DFT-r2SCAN run on CuS2Y (Cm, No. 8) finished: mean atomic volume = 20.2 Å^3/atom; vs experiment: CuS2Y (Pnma): volume 21.06 Å³/atom (diffraction)